With HSE06 hybrid DFT, we obtain for Cd4TeSe3 in P-43m a calculated bandgap of 1.32 eV. Calculations on tetragonal TiZrSr2O6 in I4/m, #87 with DFT (PBEsol) yield a calculated bandgap of 2.68 eV. With HSE06@PBE, we obtain for Cd4SeS2Te in Pm a calculated bandgap of 0.89 eV. With DFT-LDA, we obtain for a film, in (001) orientation, of ZnTi2 (thickness: approx. 11 Å) a calculated bandgap of 0.00 eV. In the lab, bulk BN (zincblende, F-43m) shows a band gap of 6.4 eV (300 K). Calculations on the (110) surface of BN in F-43m (9.0 Å film) with HSE06@PBE yield a calculated bandgap of 3.78 eV. Calculations on a (11-20)-oriented surface of rhombohedral Al2NP in R3m, #160 (6.9 Å thick layer) with HSE06 hybrid DFT yield a calculated bandgap of 2.22 eV. With DFT-LDA, we obtain for tetragonal ZrSiTe in P4/nmm, #129 a calculated bandgap of 0.00 eV. With r2SCAN meta-GGA, we obtain for a 2D sheet of Ga2In2Te2SeS a calculated bandgap of 1.67 eV. In experiments on bulk LiF (NaCl structure, Fm-3m), the band gap is 13.6 eV. With HSE06@PBE, we obtain for a (110)-oriented surface of rock-salt LiF (10.1 Å thick layer) a calculated bandgap of 8.04 eV. In the lab, TaNaO3 (perovskite, Pnma) shows a band gap of 4.0 eV (powder, solid-state synthesis at 850 °C). Calculations on rhombohedral TaNaO3 in R-3, #148 with r2SCAN meta-GGA yield a calculated bandgap of 5.24 eV. In the lab, PdTa2S6 (C2/m) shows a band gap of 0.82 eV (nanostructure, 3 layers). With PBE+D3(BJ), we obtain for a 2D sheet of monoclinic PdTa2S6 in C2/m, #12 (2L) a calculated bandgap of 0.00 eV. With DFT (PBE), we obtain for Sr3Ca2O5 in C2/m a calculated bandgap of 3.32 eV.